Simulation summary

| Crystal | Symmetry | experiment | Functional | Remark | Result |
|---|---|---|---|---|---|
| Ra<sub>2</sub>Ag<sub>2</sub>O<sub>5</sub> | Pna2<sub>1</sub> | - | r2SCAN+U+rVV10 | - | calculated smallest direct band-gap energy E<sub>g</sub>,dir 1.41 eV |
| Mg<sub>8</sub>V<sub>5</sub>O<sub>16</sub> | C2/m | - | r2SCAN meta-GGA | - | density 4.07 g/cm^3; E<sub>hull</sub> (compound itself excluded from the hull) 102 meV/atom; cohesive energy E<sub>c</sub> 5.59 eV atom⁻¹ |
| NbV2O6 | P42/mnm | - | r2SCAN meta-GGA | the magnetic order is undecided | largest atom-resolved magnetic moment 1.17 μB; saturation magnetization 0.37 T; energy of the lowest non-ferromagnetic order relative to the ferromagnetic state 0.0 meV per magnetic atom |
| cubic CsSnCl<sub>3</sub> (110) surface | Pm-3m | - | r2SCAN+rVV10 | may be polar | surface formation energy 0.54 J/m^2 |
| Ti<sub>6</sub>PtZn | Pm-3 | - | r2SCAN meta-GGA | - | enthalpy of formation -0.40 eV atom⁻¹ |
| K<sub>2</sub>C<sub>3</sub>O<sub>3</sub>N<sub>3</sub>H | Cmcm | - | r2SCAN meta-GGA | - | bulk modulus K 34 GPa |
| Ba<sub>2</sub>CaB<sub>6</sub>O<sub>12</sub> | R-3 | - | diffusion Monte Carlo on cohesion (with LDA's fixed nodes) | - | DMC cohesive energy 6.52 eV atom⁻¹ |
| B20 RuGe (100) surface | - | - | r2SCAN meta-GGA | - | surface formation energy 1.77 J/m^2 |
| MnIr<sub>2</sub>Al<sub>4</sub> (11-20) surface | R-3m | - | r2SCAN meta-GGA | - | surface formation energy 1.85 J/m^2 |
| Fe<sub>5</sub>Pd<sub>7</sub> | C2/m | - | r2SCAN meta-GGA | - | modulus of rigidity (G) 55 GPa; Young's modulus 150 GPa |
| (NH<sub>4</sub>)<sub>2</sub>Cu(C<sub>2</sub>O<sub>4</sub>)<sub>2</sub> | P2<sub>1</sub>/c | - | r2SCAN+rVV10 | - | atomic volume 9.2 Å^3/atom |
| FeO | I4/mmm | FeO (wüstite, Fm-3m): formation enthalpy -272 kJ/mol (298.15 K, actual composition about Fe0.95O) | r2SCAN+U | - | enthalpy of formation -1.42 eV atom⁻¹ |
| Ti<sub>3</sub>MoRh<sub>2</sub> | P4/mmm | - | r2SCAN meta-GGA | - | atomic volume 15.0 Å^3/atom |
| SrBe<sub>2</sub>N<sub>2</sub> | I4/mcm | volume 11.93 Å³/atom (diffraction) | r2SCAN+rVV10 | - | atomic volume 11.7 Å^3/atom |
| Ca<sub>5</sub>Rh<sub>19</sub>P<sub>12</sub> | P-62m | - | r2SCAN meta-GGA | - | density 7.83 g/cm^3; E<sub>hull</sub> (compound itself excluded from the hull) -48 meV/atom; cohesive energy E<sub>c</sub> 5.32 eV atom⁻¹; electronic density of states at the Fermi level N(E<sub>F</sub>) 0.59 per eV per atom |
| VPt<sub>3</sub> | Pm-3m | - | r2SCAN meta-GGA | - | bulk modulus K 251 GPa |